Computed values

MACE-MPA-0 (machine-learned potential) run on TlLiZn3O4 in Cm finished: volume = 13.2 Å³/atom
r²SCAN run on Ga2AlP3 in C222_1 finished: volume = 20.4 Å³/atom
PET-OMAD-S (machine-learned potential) run on α-quartz SiO2 in P3221, at 4.5 GPa finished: volume = 11.6 Å³/atom; vs experiment: SiO2 (P3221) at ambient pressure: volume 12.55 Å³/atom (diffraction)
MACE-MPA-0+D3(BJ) (machine-learned potential) run on Ta3NbCo4Ge4 in P-43m, +0.5% uniaxial strain along [110] finished: volume = 15.3 Å³/atom
mBEEF run on Mg2ZrPt3 in P4/mmm finished: volume = 16.0 Å³/atom
PBEsol run on cubic boron arsenide in F-43m finished: volume = 13.6 Å³/atom; vs experiment: volume 13.63 Å³/atom (diffraction)
WC run on PtAg3 in Pm-3m, +1% uniaxial strain along [001] finished: volume = 16.4 Å³/atom
PET-MAD-S 1.6 (machine-learned potential) run on Fr2AsOCl3F2 in Cm finished: volume = 26.1 Å³/atom
HISS+SOC run on Ta2MoCN2 in Ama2 finished: volume = 11.0 Å³/atom
SevenNet-0+D3(BJ) (machine-learned potential) run on Rb2LiSb in Cmcm finished: volume = 38.3 Å³/atom
PET-OMat-S (machine-learned potential) run on InGaAlSb3 in P3m1 finished: volume = 32.2 Å³/atom
PBEsol run on Ba4SbICl4 in Cm finished: volume = 37.1 Å³/atom
r²SCAN run on wurtzite mercury selenide finished: volume = 29.6 Å³/atom; vs experiment: HgSe (F-43m): volume 28.07 Å³/atom (diffraction)
TM run on Pd2Tl3 in P-3m1, -1.6% biaxial strain in the (10-10) plane finished: volume = 21.3 Å³/atom
PBEsol run on MgAgSe2O6 in C2/m finished: volume = 14.6 Å³/atom
PBEsol run on ZrRh2Cu in P4/mmm finished: volume = 14.5 Å³/atom